DFT results

Within r2SCAN meta-GGA, orthorhombic Sr(NO3)2 (strontium dinitrate) (space group No. 43) is found to have a mean Bader charge (Sr) of 1.74 e, a mean Bader charge (N) of 0.92 e and a mean Bader charge (O) of -0.60 e.
rhombohedral Cu3Hf3S8 (space group No. 166) was studied in r2SCAN meta-GGA, where its nearest neighbours (Cu–S) equals 2.28 Å and its nearest neighbours (Hf–S) equals 2.53 Å.
Within r2SCAN+rVV10, cubic Cs2NaCuCl6 (space group No. 225) is found to have an energy above hull of 12 meV/atom, a cohesive energy of 3.13 eV/atom and a density of 3.54 g/cm³.
BaNi2Cu (space group R3m) was studied in r2SCAN meta-GGA, where its theoretical band gap equals 0.00 eV.
Within r2SCAN meta-GGA, Hf4W2C3P3 (space group C2/c) is found to have a formation energy of -0.90 eV/atom.
Within r2SCAN meta-GGA, rhombohedral Rb4MgF6 (space group No. 167) is found to have an electrons per atom (filled shells, Rb 4p) of 6.0, a band centre from the valence band top (filled shells, Rb 4p) of -7.25 eV, an electrons per atom (filled shells, F 2p) of 5.8 and a band centre from the valence band top (filled shells, F 2p) of -0.64 eV.
Within r2SCAN meta-GGA, Ti2SbN (space group P63/mmc) is found to have a volume of 14.5 Å³/atom.
monoclinic Ca2N2F (space group No. 15) was studied in r2SCAN meta-GGA, where its states at the Fermi level equals 0.23 per eV per atom.
tetragonal NaPu4Br10 (space group No. 87) was studied in r2SCAN+U, where its states at the Fermi level equals 0.88 per eV per atom.
tetragonal Ca3EuBi2O (space group No. 107) was studied in r2SCAN+rVV10, where its electron mass (in the ab plane) equals 0.13 m_e and its electron mass (along c) equals 1.2 m_e.
Within r2SCAN+U, monoclinic Mn2O(PO4) (space group No. 15) is found to have an electron mass (at 3° from c) of 2.5 m_e, an electron mass (at 3° from the normal to the bc plane) of 18 m_e and an electron mass (along b) of 19 m_e.
tetragonal La2Ni3PtSb4 (space group No. 115) was studied in r2SCAN meta-GGA, where its states at Fermi level with spin-orbit coupling equals 0.39 per eV per atom.
Within r2SCAN+rVV10, monoclinic MoBi2S (space group No. 12) is found to have an electrons per atom (filled shells, Mo 4d) of 5.3, a band centre from the Fermi level (filled shells, Mo 4d) of -3.25 eV, an electrons per atom (filled shells, Bi 6s) of 1.8, a band centre from the Fermi level (filled shells, Bi 6s) of -11.17 eV, an electrons per atom (filled shells, Bi 6p) of 3.1 and a band centre from the Fermi level (filled shells, Bi 6p) of -2.95 eV.
Pr3WO6Cl3 (space group P63/m) was studied in HSE06 hybrid DFT (remark: 4f levels left out), where its theoretical least direct gap equals 4.51 eV, its theoretical band gap with spin-orbit coupling equals 4.49 eV and its theoretical least direct gap with spin-orbit coupling equals 4.49 eV. Measurements on it find an optical gap of 3.34 eV (powder, diffuse reflectance).
hexagonal Ca2Ni12As7 (space group No. 174) was studied in r2SCAN meta-GGA, where its mean Bader basin volume (Ca) equals 12.3 Å³, its mean Bader basin volume (Ni) equals 11.8 Å³ and its mean Bader basin volume (As) equals 17.1 Å³.
Within r2SCAN+rVV10, Bi6MnSe10 (space group R-3m) is found to have an elastic constant (C11) of 86.1 GPa, an elastic constant (C12) of 28.3 GPa, an elastic constant (C13) of 20.7 GPa, an elastic constant (C33) of 39.0 GPa, an elastic constant (C44) of 18.7 GPa and an elastic constant (C14) of -8.0 GPa.
Within r2SCAN + spin-orbit coupling, tetragonal ZnInGaTe4 (space group No. 82) is found to have a valence split off energy of 0.82 eV, a valence spin splitting of 0.00 meV, a valence spin splitting coefficient α of 0.20 eV Å, a conduction spin splitting of 11 meV and a conduction spin splitting coefficient α of 0.55 eV Å.
orthorhombic C5H7O2Tl (thallium(I) acetylacetonate) (space group No. 45) was studied in r2SCAN+rVV10, where its gap slope with pressure equals -145 meV/GPa, its theoretical gap slope with log volume equals 2.09 eV, its theoretical least direct gap slope with log volume equals 1.40 eV and its hydrostatic bulk modulus equals 14.4 GPa.
Within r2SCAN meta-GGA, tetragonal PuRu2Si2 (space group No. 139) is found to have an electrons per atom (filled shells, Si 3p) of 2.6 and a band centre from the Fermi level (filled shells, Si 3p) of -3.53 eV.
tetragonal Na6HfO5 (space group No. 107) was studied in HSE06 hybrid DFT, where its theoretical band gap equals 4.05 eV.
Within r2SCAN+U, monoclinic CeYb(PO4)2 (space group No. 5) is found to have a plasma frequency of 0.07 eV, a rms Fermi velocity of 0.05 ×10⁵ m/s, a resistivity times mean free path of 578 ×10⁻¹⁶ Ω m², a lowest plasma frequency of 0.04 eV, a highest plasma frequency of 0.08 eV and a resistivity times mean free path along best axis of 435 ×10⁻¹⁶ Ω m².
tetragonal Al2BiP (space group No. 122) was studied in GW (G0W0 from r2SCAN), where its theoretical least direct gap equals 1.67 eV, its quasiparticle weight at valence top equals 0.78, its quasiparticle weight at conduction bottom equals 0.79, its theoretical band gap with spin-orbit coupling equals 1.41 eV and its theoretical least direct gap with spin-orbit coupling equals 1.41 eV.
Within r2SCAN meta-GGA, tetragonal CaMg30NbO32 (space group No. 123) is found to have an electron density of states mass of 0.37 m_e, an effective density of conduction states at 300 K of 5.6e+18 per cm³, a distance to the next conduction band of its spin of 0.60 eV, a hole density of states mass of 21 m_e, an effective density of valence states at 300 K of 2.4e+21 per cm³ and a distance to the next valence band of its spin of 0.00 eV.
monoclinic C10H24N2NiO6 (space group No. 5) was studied in r2SCAN+rVV10, where its formation energy equals -0.50 eV/atom.
monoclinic Ba2AlGe2 (space group No. 12) was studied in r2SCAN meta-GGA, where its elastic constant (C11) equals 67.3 GPa, its elastic constant (C12) equals 23.7 GPa, its elastic constant (C13) equals 18.4 GPa, its elastic constant (C22) equals 69.2 GPa, its elastic constant (C23) equals 28.5 GPa and its elastic constant (C33) equals 71.9 GPa.
monoclinic Na2OsO5 (space group No. 9) was studied in r2SCAN meta-GGA, where its shear modulus equals 13.6 GPa, its Young's modulus equals 35.9 GPa, its Poisson ratio equals 0.32, its density equals 4.70 g/cm³, its hydrostatic bulk modulus equals 30.2 GPa and its universal anisotropy index equals 1.5.
orthorhombic CoWO3F2 (space group No. 63) was studied in r2SCAN+U, where its volume equals 12.7 Å³/atom.
Within r2SCAN meta-GGA, orthorhombic RuIr5 (space group No. 65) is found to have an elastic constant (C44) of 286 GPa, an elastic constant (C55) of 291 GPa and an elastic constant (C66) of 285 GPa.
rhombohedral K2IrTa3O12 (space group No. 166) was studied in r2SCAN meta-GGA, where its magnetic moment equals 0.11 μB/atom.
orthorhombic CsCuSe4 (space group No. 19) was studied in r2SCAN+rVV10 shifted to the HSE06 gap, where its refractive index at long wavelengths equals 2.70, its electronic permittivity equals 7.27, its refractive index at 589 nm equals 3.40, its birefringence at long wavelengths equals 0.755, its birefringence at 589 nm equals 1.663 and its onset of direct absorption at 1 per μm equals 2.00 eV.
orthorhombic LaRuSb3 (space group No. 57) was studied in r2SCAN+rVV10, where its states at the Fermi level per eV per atom of its element (La 5d) equals 0.40, its states at the Fermi level per eV per atom of its element (La 4f) equals 0.10, its states at the Fermi level per eV per atom of its element (Ru 4d) equals 0.95, its states at the Fermi level per eV per atom of its element (Sb 5s) equals 0.038 and its states at the Fermi level per eV per atom of its element (Sb 5p) equals 0.27.
Within r2SCAN meta-GGA, triclinic C8H5N5 (space group No. 2) is found to have a r2SCAN gap without the coupling of 3.56 eV.